{"formula": "CuAu-ordered Ga2AsP(113)", "xc": "r2SCAN", "E_surf [J/m2]": 0.98}
{"formula": "Ba2CuScO4", "sg": "P4/mmm", "case": "(110) surface", "xc": "r²SCAN+rVV10", "E_surf [J/m2]": 1.07}
{"formula": "tetragonal SnHo2Te", "sg": "No. 141", "xc": "HSE06", "remark": "4f levels left out", "calculated band gap Eg [eV]": 0.00}
{"formula": "monoclinic In31AsTe32S16", "sg": "No. 8", "xc": "HSEsol", "E_f [eV per atom]": -0.44}
{"formula": "tetragonal Sc2Ba3O7", "sg": "No. 139", "xc": "r2SCAN", "remark": "the magnetic order is undecided", "largest atom-resolved magnetic moment [Bohr magnetons]": 0.38, "Js [T]": 0.12, "abs((N_↑ − N_↓)/(N_↑ + N_↓)) at EF [%]": 100, "energetic preference for ferromagnetism over the lowest-lying alternative ordering [meV per magnetic atom]": 3}
{"formula": "trigonal Al2Cu4Ti3", "sg": "No. 164", "xc": "r2SCAN", "remark": "the magnetic order is undecided", "magnetization M [μ_B/atom]": 0.00}
{"formula": "monoclinic SnY3Te2", "sg": "No. 15", "xc": "r2SCAN", "rigidity modulus [GPa]": 37, "elastic modulus [GPa]": 92}
{"formula": "tetragonal Au5Cu7", "sg": "No. 123", "xc": "r2SCAN", "E_f [eV per atom]": -0.04}
{"formula": "tetragonal Mn2DySi2", "sg": "No. 139", "xc": "r2SCAN", "remark": "4f moments left out", "largest atom-resolved magnetic moment [Bohr magnetons]": 2.36, "Js [T]": 0.00, "abs((N_↑ − N_↓)/(N_↑ + N_↓)) at EF [%]": 0.00, "energetic preference for ferromagnetism over the lowest-lying alternative ordering [meV per magnetic atom]": -30, "experiment": "saturation moment per atom 1.31 μB (ThCr2Si2 type, powder, 4.2 K, at 20 kOe, Faraday method)"}
{"formula": "orthorhombic Au2AgCa2(112)", "sg": "No. 71", "xc": "r2SCAN", "remark": "on (112), next to Ag and Ca", "r2SCAN E_act for H2_ads dissociation [eV]": 0.40, "energy barrier for dissociating gaseous H2 on the surface (r²SCAN) [eV]": 0.335, "r2SCAN final-state (FS) energy of H2 split into neighbouring adsorbates [eV]": -0.40, "TS energy for H2 bond scission calculated with the r2SCAN meta-GGA [eV]": 0.33}
{"formula": "monoclinic Sn2MgCa3O8", "sg": "No. 15", "xc": "HSE06", "calculated smallest direct band-gap energy Eg,dir [eV]": 3.57}
{"formula": "marcasite-type nickel diantimonide", "xc": "r2SCAN", "volume [Å^3/atom]": 21.2, "experiment": "volume 20.95 Å³/atom (diffraction)"}
{"formula": "HoGa31O48", "sg": "P1", "xc": "r²SCANh", "remark": "4f levels left out", "calculated band-gap energy (incl. SOC) [eV]": 4.19}
{"formula": "UCoGa", "sg": "P-62m", "xc": "r2SCAN", "magnetization M [μ_B/atom]": 0.53, "experiment": "saturation moment per atom 0.2167 μB (spontaneous magnetization)"}
{"formula": "cubic Sc2GeTe4", "sg": "No. 227", "xc": "r2SCAN", "clamped-ion permittivity ε∞ computed with the r2SCAN functional": 17.79}
{"formula": "orthorhombic Ta2S(001)", "sg": "No. 57", "xc": "r2SCAN", "E_surf [J/m2]": 0.70}